Simulation summary

monoclinic Ga₂InY₃La₃Ge₃ [No. 5], biaxially strained by +1.5% in the (001) plane
functional: HSE06
D(E) averaged from about 0.4 eV below to about 0.4 eV above EF: 0.581 states/eV per atom
strain energy per atom: 5.311 meV/atom
mean in-plane stress σ∥ (positive = tensile): 2.073 GPa

orthorhombic TiGeSi [No. 44]
functional: LDA
formation energy: -0.41 eV/atom

tetragonal TaF₄ [No. 139], biaxially strained by -1% in the (001) plane
functional: rVV10
softest optical mode frequency at q = 0 (negative if unstable): 112.9 cm^-1

trigonal Al₂BP₃ [No. 156], uniaxially strained by +3% along [0001]
functional: rSCAN
theoretical VBM–CBM gap: 1.16 eV

monoclinic Rb₂HOCl [No. 11]
functional: LDA
remark: doubtful
reciprocal of the direction-averaged inverse hole effective mass: 2.872 m₀

monoclinic C₄BiSbO₆ [No. 8]
functional: r2SCAN+D3(BJ)
remark: doubtful: two programs disagree under rVV10
electron band mass: 1.67 m₀

orthorhombic CoMnLa₂Si₆ [No. 38], biaxially strained by -1.5% in the (001) plane
functional: HSE06
theoretical VBM–CBM gap: 0.00 eV

YInO3 [Pnma]
functional: CHGNet 0.3.0+D3(BJ) (machine-learned potential)
remark: without LO-TO splitting
highest phonon wavenumber at q = 0 (without LO–TO splitting): 585 cm^-1
expt.: YInO3 (P63cm): highest zone-centre phonon = 611 cm⁻¹ (powder, 295 K, Raman)

orthorhombic Al₄GaSbAs₄ [No. 44], 6 GPa
functional: r²SCAN
remark: doubtful
low-frequency dielectric constant: 10.6

tetragonal PtRh [No. 123]
functional: GGA-PBEsol
ρλ along the c-axis: 3.098 10⁻¹⁶ Ω m²

monoclinic Al₃CuIrRu [No. 10]
functional: GGA-PBEsol
D(E) averaged from about 0.2 eV below to about 0.2 eV above EF: 0.403 states/eV per atom
G_VRH: 72.40 GPa
VRH-averaged elastic modulus E: 187.0 GPa
polarization-averaged intraband plasma energy: 5.498 eV
direction-averaged ρλ: 12.30 10⁻¹⁶ Ω m²
Poisson's ratio νH in the Hill approximation: 0.291

1T-NbSe₂ [No. 164]
functional: LDA
theoretical VBM–CBM gap: 0.00 eV
expt.: NbSe2 (P63/mmc): band gap = 0 eV (a metal, no gap)

trigonal ZnHgMgSe₃ [No. 156], biaxially strained by -1% in the (112̄0) plane
functional: GGA-PBEsol
remark: without LO-TO splitting
highest phonon wavenumber at q = 0 (without LO–TO splitting): 294 cm^-1

tetragonal GaInBa₆O₁₀ [No. 121], biaxially strained by -1.5% in the (001) plane
functional: r²SCAN
D(E) averaged from about 0.4 eV below to about 0.4 eV above EF: 1.045 states/eV per atom
strain energy per atom: 2.588 meV/atom
mean in-plane stress σ∥ (positive = tensile): -1.698 GPa

BaLuO6Cl [P312]
functional: B3LYP
theoretical min. direct gap: 3.279 eV

Sc5Ni3 [P4/mmm]
functional: GGA-PBEsol
incompressibility: 85 GPa

rhombohedral AlY₃N₄ [No. 160]
functional: GGA-PBEsol
formation energy: -1.34 eV/atom

hexagonal YTeF [No. 186], lattice fixed to that of YSeF
functional: PBEsol+D3(BJ)
theoretical min. direct gap: 1.509 eV

CaYAgZn [F-43m]
functional: HSE06
theoretical VBM–CBM gap: 0.00 eV

cubic InPtTi₆ [No. 200]
functional: r²SCAN
lattice constant a: 5.121 Å
mass per unit volume: 7.383 g cm⁻³
average nearest-neighbor distance ⟨dNN⟩: 2.558 Å

YNi2Zn [R-3m]
functional: r²SCAN
mass per unit volume: 6.876 g cm⁻³
average nearest-neighbor distance ⟨dNN⟩: 2.481 Å
lattice constant a: 4.103 Å
cell parameter along the c axis: 13.50 Å
average distance from the Zn site to its 6 nearest neighbors: 2.410 Å

tetragonal LaSb₂O₄I [No. 123]
functional: MACE-MPA-0 (machine-learned potential)
incompressibility: 76 GPa

rhombohedral HfMgO₃ [No. 148]
functional: r2SCAN+D3(BJ)
volume: 11.4 Å^3/atom

monoclinic TlRbCs₂F₄ [No. 10]
functional: r²SCAN
remark: without LO-TO splitting
highest phonon wavenumber at q = 0 (without LO–TO splitting): 235 cm^-1

rhombohedral NiCo₂Ge₂ [No. 160], 8 GPa
functional: r²SCAN
D(E) averaged from about 0.2 eV below to about 0.2 eV above EF: 0.471 states/eV per atom

MgAgAs-type PtTiGe, biaxially strained by -0.8% in the (001) plane
functional: mBEEF
strain energy per atom: 1.573 meV/atom
mean in-plane stress σ∥ (positive = tensile): -1.761 GPa

tetragonal CdPb₄Te₅ [No. 87]
functional: GGA-PBEsol
incompressibility: 46 GPa

AgAlSe2 [P3m1], -1.5% uniaxial strain along [1-100]
functional: PBEsol+D3(BJ)
volume: 20.0 Å^3/atom
expt.: unstrained AgAlSe2 (I-42d): volume = 23.83 Å³/atom (diffraction)

zinc-blende ZnO, -2.4% [110] uniaxial strain, lateral dimensions fixed
functional: GGA-PBEsol
theoretical min. direct gap: 0.615 eV
expt.: unstrained ZnO (zinc blende, F-43m): band gap = 3.27 eV

chalcopyrite ZnSiAs2 [I-42d], at 1.5 GPa
functional: GGA-PBEsol
volume: 21.0 Å^3/atom

rhombohedral SnPbSSe [No. 166], biaxially strained by -3% in the (0001) plane
functional: r²SCAN
remark: without LO-TO splitting
highest phonon wavenumber at q = 0 (without LO–TO splitting): 233 cm^-1

cubic SnRhTa [No. 216], biaxially strained by +4.5% in the (001) plane
functional: HSE06
theoretical VBM–CBM gap: 1.17 eV